r²SCAN+D3(BJ) gives C14H4Se12 (P2_1) a computed Eg (direct) of 1.263 eV.
PBEsol gives Pr2Zr2O5S2 (I4/mmm) ((001)-plane biaxial strain: +1.5%) a computed electronic band gap of 0.00 eV.
PBEsol predicts that Nb15Co (Cmmm) (uniaxial strain ε = -1.6% along [010]) has a volume per atom of 17.0 A^3/atom.
Experiment gives Zr9Pd11 (I4/m) at ambient pressure a = 10.31, c = 6.94 Å. r2SCAN gives Zr9Pd11 (I4/m) (P = 4 GPa) an a of 10.30 Å, a cell parameter along the c axis of 6.764 Å, a ρ_calc of 9.209 g/cm^3, an average nearest-neighbour interatomic distance of 2.752 Å, a shortest Pd–X distance (X in the first shell) of 2.719 Å and a longest Pd–neighbour distance in the first coordination sphere of 3.382 Å.
HSE06+D3 predicts that TeSO4 (C2/c) (P = 4 GPa) has an average electron effective mass of 1.25 m_0.
sX-LDA predicts that Rb2VCl2Br4 (I4/mmm) (ferromagnetic alignment) has a total magnetic moment per atom of 0.11 μ_B/atom.
r²SCAN+SOC predicts that CoPt2Ni5 (I4/mmm) (-1.5% uniaxial strain along [001]) has a mean density of states in a window of roughly ±0.2 eV centred on EF of 0.980 states/eV per atom, a largest local magnetic moment (spin contribution) of 2.094 Bohr magnetons and a max. abs. orbital moment on a single atom of 0.064 Bohr magnetons.
r2SCAN predicts that Bi2Al3P3S3 (Pmm2) (in the unit cell of In2Al3P3S3) has a computed electronic band gap of 0.00 eV.
PBEsol+SOC gives Ta3Nb2CrC6 (P3m1) (uniaxial strain ε = -4.5% along [1-100]) a total magnetic moment per atom of 0.12 μ_B/atom.
HSE12 gives MnBAsO (Pmc2_1) (P = 6 GPa) a largest local magnetic moment (spin contribution) of 4.083 Bohr magnetons.
HSE06 gives Ca2CdSb2 (Cmc21) a computed Eg (direct) of 1.169 eV.
PET-OMat-S (machine-learned potential) predicts that AuGaS2 (P4_2/m) has a B0 of 7 GPa.